Computed values

Compound; Symmetry; System; expt.; Method; Result
SiGe3; P-4m2, #115; -; -; DFT-PBEsol; "elastic stiffness coefficient c33 126.1 GPa; elastic stiffness coefficient c44 64.77 GPa; Poisson's ratio (Voigt–Reuss–Hill average) 0.212; empirical Vickers hardness estimate 8.007 GPa; longitudinal sound velocity v_l (polycrystalline) 5.594 km s⁻¹; polycrystalline shear wave velocity 3.381 km s⁻¹"
K2Ca2AsSb; P4mm, #99; -; -; DFT-PBE; "elastic stiffness coefficient c33 32.61 GPa; elastic stiffness coefficient c44 6.57 GPa; Poisson's ratio (Voigt–Reuss–Hill average) 0.283; longitudinal sound velocity v_l (polycrystalline) 3.544 km s⁻¹; polycrystalline shear wave velocity 1.950 km s⁻¹; θ_D from elastic constants 194.5 K"
WMo3N4; P-3m1, #164; -; -; DFT-PBE; "elastic stiffness coefficient c33 757.8 GPa; elastic stiffness coefficient c44 209.0 GPa"
In2PAs; P3m1, #156; -; -; DFT (r2SCAN); "elastic stiffness coefficient c33 127.5 GPa; elastic stiffness coefficient c44 25.84 GPa; Poisson's ratio (Voigt–Reuss–Hill average) 0.288; empirical Vickers hardness estimate 4.741 GPa; longitudinal sound velocity v_l (polycrystalline) 4.518 km s⁻¹; polycrystalline shear wave velocity 2.466 km s⁻¹"
Al4Sb3Bi; P-4m2, #115; with the lattice vectors of Ga4Sb3Bi; -; DFT-PBE; "elastic stiffness coefficient c33 70.59 GPa; elastic stiffness coefficient c44 34.52 GPa; Poisson's ratio (Voigt–Reuss–Hill average) 0.257; longitudinal sound velocity v_l (polycrystalline) 4.271 km s⁻¹; polycrystalline shear wave velocity 2.441 km s⁻¹; θ_D from elastic constants 257.4 K"
ScAlN2; P4/mmm, #123; -; -; DFT-PBEsol; "elastic stiffness coefficient c33 405.0 GPa; elastic stiffness coefficient c44 201.4 GPa; Poisson's ratio (Voigt–Reuss–Hill average) 0.190; longitudinal sound velocity v_l (polycrystalline) 10.55 km s⁻¹; polycrystalline shear wave velocity 6.528 km s⁻¹; θ_D from elastic constants 996.5 K"
low cristobalite (silicon dioxide); -; -; C33 42.4 GPa (Brillouin scattering), C44 67.2 GPa (single crystal, Brillouin scattering); DFT-PBEsol; "elastic stiffness coefficient c33 43.80 GPa; elastic stiffness coefficient c44 70.58 GPa"
Pb3CGe2; P3m1, #156; -; -; DFT-PBE; "elastic stiffness coefficient c33 80.56 GPa; elastic stiffness coefficient c44 18.49 GPa"